First-principles data

| Crystal | Space group | System | experimental value | Method | Remark | Result |
|---|---|---|---|---|---|---|
| rhombohedral Ru3IrZr2 | R-3m | (0001) biaxial strain, ε = -0.75% | - | PBEsol | - | volume 16.0 Å³/atom |
| trigonal Zn6S5Se | P31m | - | - | B3PW91 | - | calculated band gap 3.56 eV |
| orthorhombic SnCuNiPd | Pmmm | - | - | r2SCAN | without LO-TO splitting | highest zone-center phonon 226 cm-1 |
| wurtzite indium(III) phosphide | P63mc | - | InP (zinc blende, F-43m): highest zone-centre phonon 305 cm⁻¹ (single crystal, 300 K, Raman scattering) | r2SCAN | without LO-TO splitting | highest zone-center phonon 332 cm-1 |
| tetragonal Pt6TaMg | P4/mmm | - | - | SevenNet-0 (machine-learned potential) | - | formation energy -0.68 eV/atom |
| trigonal ZrHgF6 | P-31c | - | - | PBEsol | - | volume 17.1 Å³/atom |
| tetragonal TaAg2LiSe4 | P-42m | - | - | PET-OMat-S (machine-learned potential) | - | elastic constant C44 11.29 GPa; Poisson's ratio (Hill average) 0.168 |
| SiSn | F-43m | - | - | GW (G₀W₀@r2SCAN) | - | calculated smallest direct gap 1.387 eV |
| YZrNO2 | I212121 | at 8 GPa | - | PBEsol | - | calculated smallest direct gap 2.631 eV |
| Cd4Sn4Se7Te | Pmm2 | on the lattice of Cd4Zn4Se7Te | - | SOGGA | - | density of states within about 0.4 eV of the Fermi level 0.317 states/eV per atom |
| orthorhombic Al2Ni2PtCu | Amm2 | - | - | PBEsol | - | volume 12.4 Å³/atom |
| tetragonal Cd3Fe4Ge | P4/mmm | cell parameters taken from Fe4Al3Ge | - | r2SCAN | doubtful: it relaxed to a cell whose proportions differ from the given one's by over 8% | elastic constant C44 178.1 GPa; largest spin moment on one atom 2.679 μB |